First-principles data

Task: estimate the DFT-PBEsol result for Ca2V2O7 (P-1, triclinic) (-1% equibiaxial strain in (001)).
Answer: volume 13 Å³/atom

Task: estimate the DFT (r2SCAN) result for LaYCu2 (P4/mmm, tetragonal).
Answer: volume 22 Å³/atom

In the lab, unstrained YNi2Si2 (I4/mmm) shows a volume of 14.97 Å³/atom (diffraction).
Task: estimate the OFR2 result for YNi2Si2 (I4/mmm) (+1% biaxial strain in the (110) plane).
Answer: volume 15 Å³/atom

Q: What does DFT-PBEsol give for Ga2Sc3N5 (R3m, rhombohedral)?
A: The volume is 13 Å³/atom.